[HSE06] monoclinic TlLaO₃ (P2₁/m, #11): volume per atom = 18.2 Å³ per atom
[r2SCAN+rVV10] orthorhombic Dy₃Pd₂In₃ (Cmcm, #63): volume per atom = 23.1 Å³ per atom
[r2SCAN+U] orthorhombic CaMnSnO₄ (Pmc2₁, #26): volume per atom = 12.2 Å³ per atom
[r2SCAN] cubic Ca₆RuO₈ (Fm3̄m, #225): volume per atom = 14.0 Å³ per atom
[r2SCANh] hexagonal SrIn₂O₄ (P6₃, #173): volume per atom = 16.8 Å³ per atom; vs experiment: SrIn2O4 (Pnma): volume = 13.10 Å³/atom (diffraction)
[HSE06] tetragonal Cu₂BeGeSe₄ (I4̄2m, #121): volume per atom = 20.4 Å³ per atom
[r2SCAN+rVV10] orthorhombic MgPb₂Bi₂ (Cmc2₁, #36): volume per atom = 31.9 Å³ per atom
[r2SCAN] GdSeF (P4/nmm): volume per atom = 18.3 Å³ per atom
[r2SCAN] tetragonal ordered In₀.₇₅Al₀.₂₅P (I4̄2m, #121): volume per atom = 24.3 Å³ per atom
[r2SCAN] NaCaYMoO6 (P21), no spin: volume per atom = 12.7 Å³ per atom
[r2SCAN] pyrite-type PdN₂: volume per atom = 10.6 Å³ per atom
[r2SCAN+U] tetragonal FeOF (P4₂/m, #84): volume per atom = 10.9 Å³ per atom
[r2SCAN] monoclinic Sc₃NiSi₃ (C2/m, #12): volume per atom = 16.7 Å³ per atom
[r2SCAN] monoclinic HfNb₅C₆ (C2/m, #12): volume per atom = 11.4 Å³ per atom
[r2SCAN+U] triclinic Mg₂VWO₆ (P1, #1): volume per atom = 10.5 Å³ per atom
[r2SCAN] hexagonal ordered Ta₁.₅Nb₀.₅S₃ (P6₃22, #182): volume per atom = 18.4 Å³ per atom